Simulation summary

At the DFT (r2SCAN) level, Br1 Cl3 S2 Sr4 [Cm, #8] shows a low-frequency dielectric constant of 6.7.
At the DFT (r2SCAN) level, GaAlS2Se [Cm] shows a low-frequency dielectric constant of 8.4.
According to DFT-PBEsol, H2 S1 Sr2 [I4/mmm, #139] has a low-frequency dielectric constant of 12.8.
At the DFT-PBEsol level, Cu3 P1 S4 [Pmn21, #31] (remark: doubtful) shows a low-frequency dielectric constant of 11.4.
Experiment gives Ca1 O3 Ti1 (Pnma) a static permittivity of 170 (ceramic, at 2 GHz). At the DFT-PBEsol level, Ca1 O3 Ti1 [R3c, #161] shows a low-frequency dielectric constant of 52.9.
Experimentally, Mg1 N2 Si1 (Pna21) has a static permittivity of 10 (powder). According to DFT-PBEsol, Mg1 N2 Si1 [Cm, #8] has a low-frequency dielectric constant of 8.9.
At the DFT-PBEsol level, Hf2 O8 Si1 Sn1 [C2/m, #12] (remark: doubtful: two programs disagree under PBEsol) shows a low-frequency dielectric constant of 24.3.
According to DFT-PBEsol, Rb1 Sc1 Te2 [P63/mmc, #194] (ε_biax = +1.6% in the (0001) plane, all other strains zero) has a low-frequency dielectric constant of 16.5.